SrCaSbI [R3m, No. 160] by HSE12s -> volume 37.8 Å³ per atom
TiNbMoAl [P4mm, No. 99] by DFT (PBEsol) -> elastic constant C13 118.5 GPa, elastic constant C33 222.1 GPa, elastic constant C44 78.80 GPa, Drude plasma energy (mean over directions) 3.116 eV, Drude plasma energy (in the basal plane) 3.256 eV, Drude plasma energy (along c) 2.814 eV
Sn4S7Se [Cm] by r2SCAN+D3(BJ) -> mean distance from the Sn site to its 6 nearest neighbours 2.587 Å
Mg5S3Se2 [Cm, No. 8], +2.4% biaxial strain parallel to (001), zero out-of-plane strain by PET-OMAD-S (machine-learned potential) -> energy relative to the unstrained cell 9.268 meV/atom, mean in-plane stress, positive in tension 2.485 GPa
erbium oxyfluoride (ErOF) [P4/nmm, No. 129] by DFT (PBEsol) -> density 9.938 g/cm³, mean distance to the nearest neighbour 2.270 Å, lattice constant a 3.354 Å, lattice constant c 6.010 Å, mean distance from the O site to its 13 nearest neighbours 2.659 Å [experiment: ErOF (phase not stated): density = 8.65 g/cm³]
chalcopyrite MgSiP2 [I-42d] by DFT-LDA -> volume 20.4 Å³ per atom [experiment: volume = 20.65 Å³/atom (diffraction)]
beryllium telluride (BeTe) [P-3m1, No. 164] by DD-RSH-CAM -> calculated smallest direct gap 3.570 eV [experiment: BeTe (F-43m): smallest direct gap = 4.2 eV]
BaLu2As2 [I4/mmm] by PET-MAD-S 1.6 (machine-learned potential) -> elastic constant C44 9.55 GPa, Poisson's ratio (Hill average) 0.345, longitudinal speed of sound in a polycrystal 2.826 km/s, transverse speed of sound in a polycrystal 1.375 km/s, elastic Debye temperature 149.9 K
SrLaPd4As4 [Cmmm, No. 65] by DFT (PBEsol) -> density 8.229 g/cm³, mean distance to the nearest neighbour 2.676 Å, lattice constant a 6.113 Å, lattice constant b 10.27 Å, lattice constant c 6.117 Å, mean distance from Sr to its 16 nearest neighbours 3.337 Å
Mg3Hf4Zr2 [P-1, No. 2], pressurized to 1 GPa by HISS -> density of states within about 0.2 eV of the Fermi level 0.379 states/eV per atom
Ga3B4As7 [R3m, No. 160] by WC -> calculated smallest direct gap 0.448 eV
AuNi2Sn [P4/mmm, No. 123] by HSE06 hybrid DFT -> density of states within about 0.2 eV of the Fermi level 0.306 states/eV per atom, mean Fermi velocity 6.735 10⁵ m/s, shear modulus (Hill average) 48.47 GPa, Young's modulus (Hill average) 132.3 GPa, elastic constant C11 253.9 GPa, elastic constant C12 84.48 GPa
KCsO [P4/nmm, No. 129] by r2SCAN meta-GGA (remark: without LO-TO splitting) -> top optical phonon 347 cm⁻¹
MgZn4S3Se2 [R3m] by DFT (PBEsol) -> static permittivity 9.0
Sn4O [Pm-3m, No. 221] by DFT (PBEsol) -> lowest optical phonon at the zone centre (negative if imaginary) -151.9 cm⁻¹
HfV2C2 [Immm, No. 71] by HISS+SOC -> density of states within about 0.4 eV of the Fermi level 0.250 states/eV per atom
Mg2NiO3 [Immm, No. 71], -1% uniaxial strain parallel to [100] by OFR2 -> volume 9.0 Å³ per atom
Al2In2PAsSb2 [Cm, No. 8], -1.5% uniaxial strain parallel to [100] by HSE06 hybrid DFT -> longest distance from In to its first shell of neighbours 2.795 Å, mean transverse strain 0.358 %
cubic perovskite lithium tantalate by revTPSS -> volume 12.3 Å³ per atom [experiment: LiTaO3 (R3c): volume = 10.57 Å³/atom (293 K, diffraction)]
Ti4GaSn [C2/m] by rev-vdW-DF2 -> energy of formation -0.34 eV per atom
YCu2Ga3 [P6/mmm] by PET-MAD-S 1.6 (machine-learned potential) -> energy of formation -0.43 eV per atom
CdGaSbTe [R3m, No. 160], +2.25% biaxial strain parallel to (0001), zero out-of-plane strain by HSE06 hybrid DFT -> calculated band gap 0.34 eV
Ta5Ni [C2/m, No. 12] by r2SCAN+rVV10 -> volume 16.7 Å³ per atom
CaLa2Li3 [P4/mmm, No. 123] by r2SCAN meta-GGA (remark: without LO-TO splitting) -> top optical phonon 301 cm⁻¹
Zr4GaSi [I422, No. 97] by optB86b-vdW -> density of states within about 0.2 eV of the Fermi level 0.774 states/eV per atom
La2ZrN3 [P-3m1, No. 164] by mBEEF -> volume 15.6 Å³ per atom
InSbS3 [Cmc21, No. 36], keeping the InAsS3 lattice by HSE06+D3(BJ) -> calculated smallest direct gap 1.754 eV
CdHg3ZnTe5 [R3m] by optB88-vdW -> calculated band gap 0.00 eV
ZnCdInPN4 [Pc, No. 7] by r2SCAN meta-GGA -> mean electron mass 0.23 electron masses
ZrNiSn [P63mc] by MACE-MPA-0 (machine-learned potential) -> shear modulus (Hill average) 76.02 GPa, Young's modulus (Hill average) 189.5 GPa, elastic constant C11 242.9 GPa, elastic constant C12 101.9 GPa, elastic constant C13 76.64 GPa, elastic constant C33 159.3 GPa [experiment: ZrNiSn (half-Heusler, F-43m): shear modulus = 85 GPa (isotropic polycrystal, printed as c44, RUS), Young's modulus = 187.7 GPa (polycrystal, RUS)]
Zr2SnS6 [C2/m] by r2SCAN+D3(BJ) -> density 3.959 g/cm³, mean distance to the nearest neighbour 2.533 Å, lattice constant a 19.19 Å, lattice constant b 3.659 Å, lattice constant c 5.896 Å, β of the conventional cell 90.74 °
Rb2I2BrCl [P-1, No. 2], superlattice period 2 + 2 by DFT (PBEsol) -> hole mass (harmonic mean over directions) 2.187 m_e, shear modulus (Hill average) 3.98 GPa, Young's modulus (Hill average) 10.54 GPa, Poisson's ratio (Hill average) 0.323, longitudinal speed of sound in a polycrystal 2.068 km/s, transverse speed of sound in a polycrystal 1.057 km/s